Calculations on Hg2H [P-3m1] with PBE+D3 yield a ΔHf of 0.40 eV per atom. Calculations on cubic BaSnO3 [Pm-3m] (-1.5% uniaxial strain along [001], other dimensions held) with GLLB-SC yield an electron band mass of 0.22 m0. Experimentally, BaSnO3 (Pm-3m) has an electron mass of 0.35 m_e (film, 9e+19 carriers per cm³, La-doped, heteroepitaxial on SrTiO3, IR spectroscopy). With SevenNet-l3i5+D3(BJ) (machine-learned potential), we obtain for rhombohedral MoS₂ (strained +0.75% in shear between [0001] and [11-20]) (remark: without LO-TO splitting) an ω_max(Γ) of 460 1/cm. As measured, unstrained MoS2 (P63/mmc) has a highest zone-centre phonon of 470 cm⁻¹ (300 K, infrared reflectivity). With PBE+D3(BJ), we obtain for hawleyite (CdS) (ε_[001] = +2%, uniaxial) (remark: without LO-TO splitting) an ω_max(Γ) of 237 1/cm. In the lab, CdS (F-43m) shows a highest zone-centre phonon of 246 cm⁻¹ (film, 4.1 nm, 100 K, in situ resonant Raman). With MACE-MPA-0 (machine-learned potential), we obtain for sodium lithium bismuth oxide (NaLi₆BiO₆) [R-3m] a Hill shear modulus of 29.94 GPa, a Hill Young's modulus EH of 80.54 GPa, a C11 of 133.5 GPa, a C12 of 69.98 GPa, a C13 of 50.15 GPa and a C33 of 174.6 GPa. With LDA, we obtain for 2H-WSSe [P6₃mc] a calculated band-gap energy of 0.74 eV. Measurements on WSSe (P3m1) find an optical gap of 1.9 eV (film, 1 layer, 0 K, photoluminescence). Calculations on CrSBr [Pmmn] (pressurized to 2 GPa) with rev-vdW-DF2 yield a lowest zone-centre optic mode frequency (negative when imaginary) of 81.47 1/cm. With GGA-PBEsol, we obtain for barium rhodium niobium oxide (Ba₃RhNbO₇) [I4mm] (under biaxial strain of +2.4% in the (100) plane) a strain-induced change in total energy of 11.14 meV per atom and a half-trace of the in-plane stress tensor (compression negative) of 5.040 GPa.